[PBEsol] BiMoTi2Zr4 (space group Amm2, orthorhombic): Θ_D (elastic) = 254.2 K
[PBEsol] AlGa3BSb5 (space group R3m, rhombohedral): Θ_D (elastic) = 276.6 K
[HSE06] Mo4RuNb (space group Cmmm, orthorhombic): Θ_D (elastic) = 455.9 K
[r2SCAN] SrAu2 (space group P6/mmm): Θ_D (elastic) = 150.6 K
[HSE06] RuGe2 (space group I4/mcm): Θ_D (elastic) = 416.1 K
[r2SCAN] MoMgN2 (space group R-3m, rhombohedral): Θ_D (elastic) = 763.3 K
[HSE06] GaFeMo (space group I4mm, tetragonal) (remark: doubtful): Θ_D (elastic) = 481.9 K
[r2SCAN] ZnAl4As4Se (space group R3m): Θ_D (elastic) = 376.2 K
[optB88-vdW] AlLa2Si (space group Amm2, orthorhombic): Θ_D (elastic) = 289.6 K
[HSE06] BaO6Br2 (space group C2/c, monoclinic): Θ_D (elastic) = 227.5 K
[PBEsol] GaIr2Fe (space group Fm-3m, cubic), 6 GPa: Θ_D (elastic) = 340.9 K
[PBEsol] Rb2SrF2I2 (space group I4/mmm): Θ_D (elastic) = 175.7 K
[PBEsol] Ca2ZnO3 (space group P-3m1): Θ_D (elastic) = 478.5 K
[PBEsol] In2GaAlN4 (space group P3m1): Θ_D (elastic) = 486.1 K
[SevenNet-l3i5 (machine-learned potential)] AgCaAs (space group P-62m, hexagonal): Θ_D (elastic) = 261.6 K [measured: Debye temperature = 278 K (single crystal, calorimetric, low-temperature Cp/T fit with T^3 and T^5 terms)]
[PBEsol] SnZn2SiP4 (space group I-4, tetragonal): Θ_D (elastic) = 408.3 K